DFT results

Calculations on tin antimonide (SnSb) (space group Pmna, orthorhombic) (superlattice with 4/4 periodicity) with HSE yield a calculated bandgap energy of 0.0 eV. In experiments on SnSb (phase not stated), the band gap is 0 eV (a metal, no gap).

With HSE06+D3(BJ), we obtain for InAlSe3 (space group R3m, rhombohedral) a calculated bandgap energy of 1.8 eV.

With HSE, we obtain for silver indium diselenide (AgInSe2) (space group R-3m, rhombohedral) (remark: doubtful) a calculated bandgap energy of 0.3 eV. Experimentally, AgInSe2 (I-42d) has a band gap of 1.18 eV.

With v2-sregTM, we obtain for LiPdCu6 (space group P4/mmm, tetragonal) (superlattice with 1/1 periodicity) a calculated bandgap energy of 0.0 eV.

With HSEsol, we obtain for Ga2SbAs (space group P3m1) (1 + 1 superlattice) a calculated bandgap energy of 0.0 eV. In experiments on GaAs0.5Sb0.5 (alloy, F-43m), the band gap is 0.81 eV.

Calculations on Mg4Ru2CuAg (space group P4/mmm, tetragonal) (superlattice with 3/3 periodicity) with r²SCAN yield a calculated bandgap energy of 0.0 eV.

With PBEsol+DMFT, we obtain for BaSrRuNbO6 (space group F-43m, cubic) (superlattice with 1/1 periodicity) a calculated bandgap energy of 0.0 eV.

With rev-vdW-DF2, we obtain for SiSSe (space group C2/m, monoclinic) a calculated bandgap energy of 1.9 eV.

With r²SCAN, we obtain for La2Pd2Cu (space group Cmmm, orthorhombic) a calculated bandgap energy of 0.0 eV.

Calculations on IrCo3 (space group Imm2, orthorhombic) with HSE yield a calculated bandgap energy of 0.0 eV.

With v2-sregTM, we obtain for LiCu3 (space group I4/mmm, tetragonal) a calculated bandgap energy of 0.0 eV.

Calculations on a nanosheet of ZrSeHI (180°-twisted bilayer, Se-on-I stacking) with HSEsol yield a calculated bandgap energy of 0.9 eV.

With DFT-LDA, we obtain for tin(IV) sulfide (SnS2) (space group Fd-3m, cubic) a calculated bandgap energy of 1.1 eV. Experimentally, SnS2 (CdI2 type, berndtite, P-3m1) has a band gap of 2.2 eV.

Calculations on Rb2ZrBr6 (space group Fm-3m, cubic) with HSE yield a calculated bandgap energy of 3.9 eV.

Calculations on Cr3Si-type Nb3Sb with HSE yield a calculated bandgap energy of 0.0 eV. When it is measured, the band gap is 0 eV (a metal, no gap).

Calculations on a nanosheet of Ni3GaTe2 (parallel-stacked bilayer, Te on top of Te) with HISS yield a calculated bandgap energy of 0.0 eV.

Calculations on Cr2FeAl (space group Immm, orthorhombic) with SOGGA yield a calculated bandgap energy of 0.0 eV.

Calculations on Sc3Ru2Co (space group P4/mmm, tetragonal) with PBEsol+DMFT yield a calculated bandgap energy of 0.0 eV.

With rSCAN, we obtain for tetragonal zirconium oxide a calculated bandgap energy of 4.6 eV. Experimentally, it has a band gap of 5.8 eV (tetragonal).

With WC, we obtain for MgHfZr (space group P2/m) (1 + 1 superlattice) a calculated bandgap energy of 0.0 eV.

With HSE06+D3, we obtain for a nanosheet of Te2Se (bilayer, 180° twist, Te on top of Te) a calculated bandgap energy of 0.6 eV.

Calculations on Hg3S2Se (space group Cc, monoclinic) with DFT-LDA yield a calculated bandgap energy of 0.0 eV.

Calculations on ordered PtPdNiAl0.5Ga0.5 (space group Pmmm, orthorhombic) (superlattice with 1/1 periodicity) with OFR2 yield a calculated bandgap energy of 0.0 eV.

Calculations on Ni4Si (space group Cmmm, orthorhombic) with SOGGA yield a calculated bandgap energy of 0.0 eV.

With r²SCAN, we obtain for ordered ZnS0.25Se0.75 (space group I-42m, tetragonal) a calculated bandgap energy of 2.0 eV.

Calculations on BaCo2Ga2 (space group I4/mmm) with v2-sregTM yield a calculated bandgap energy of 0.0 eV.

Calculations on 3R-copper indium oxide with WC yield a calculated bandgap energy of 0.4 eV.

Calculations on nickel monoxide (NiO) (space group P42/mmc, tetragonal) with r²SCAN yield a calculated bandgap energy of 0.0 eV. Measurements on NiO (Fm-3m) find a band gap of 4.2 eV (probably from optical gap).

With HISS, we obtain for ordered Li2Si0.5Ge0.5Te3 (space group Pmm2, orthorhombic) (superlattice with 2/2 periodicity) a calculated bandgap energy of 1.0 eV.

Calculations on InAu2Sb (space group Amm2) with GGA-PBEsol yield a calculated bandgap energy of 0.0 eV.

Calculations on TaNbPd (space group P4/mbm, tetragonal) (superlattice with 1/1 periodicity) with HSE yield a calculated bandgap energy of 0.0 eV.

Calculations on Rb2Pt3S4 (space group Fmmm, orthorhombic) with r²SCAN yield a calculated bandgap energy of 1.6 eV.